First-principles data

We ran DFT-PBEsol on RbKI2O6 [Pm] and found that its a-axis lattice constant is 4.423 Å, its length of lattice vector b is 6.251 Å, its lattice parameter c is 6.345 Å, its theoretical density is 4.490 g/cm^3, its mean nearest-neighbour distance is 2.064 Å and its β (conventional cell) is 90.46 °.
We ran DFT-r2SCAN on Sc2GeSe4 [Fd-3m] and found that its a-axis lattice constant is 11.30 Å, its theoretical density is 4.399 g/cm^3 and its mean nearest-neighbour distance is 2.666 Å.
When Ti6Al3C2N [Cm] (-1.2% biaxial strain in the (010) plane) is calculated with DFT-r2SCAN, the a-axis lattice constant is 5.178 Å, the length of lattice vector b is 9.131 Å, the lattice parameter c is 6.988 Å, the theoretical density is 4.214 g/cm^3, the mean nearest-neighbour distance is 2.259 Å and the minimum distance from C to its nearest neighbors is 2.073 Å.
When Ta6O [C2/m] is calculated with DFT-r2SCAN, the a-axis lattice constant is 4.877 Å, the length of lattice vector b is 9.642 Å, the lattice parameter c is 4.869 Å, the theoretical density is 16.06 g/cm^3, the mean nearest-neighbour distance is 2.172 Å and the β (conventional cell) is 95.75 °.
In the lab, Ba2ScRuO6 (Fm-3m) shows a = 8.121 Å (powder, combined neutron and synchrotron X-ray Rietveld refinement). We ran DFT-HSE06 on Ba2ScRuO6 [Fm-3m] (remark: not the ground state) and found that its a-axis lattice constant is 8.111 Å, its theoretical density is 6.431 g/cm^3 and its mean nearest-neighbour distance is 2.149 Å.
When Al3B4N7 [R3m] is calculated with DFT-r2SCAN, the a-axis lattice constant is 2.810 Å, the lattice parameter c is 48.25 Å, the theoretical density is 3.356 g/cm^3, the mean nearest-neighbour distance is 1.619 Å, the minimum distance from Al to its nearest neighbors is 1.786 Å and the longest Al bond length in the first coordination shell is 1.873 Å.
We ran DFT-r2SCAN on RbLiWO4 [I-4] and found that its a-axis lattice constant is 5.775 Å, its lattice parameter c is 7.827 Å, its theoretical density is 4.329 g/cm^3 and its mean nearest-neighbour distance is 1.966 Å.
When Be2Hg4TeSe5 [Cm] (-1.5% biaxial strain in the (001) plane) is calculated with DFT-HSE06, the a-axis lattice constant is 7.120 Å, the length of lattice vector b is 12.17 Å, the lattice parameter c is 6.895 Å, the theoretical density is 7.463 g/cm^3, the mean nearest-neighbour distance is 2.374 Å and the minimum distance from Te to its nearest neighbors is 2.424 Å.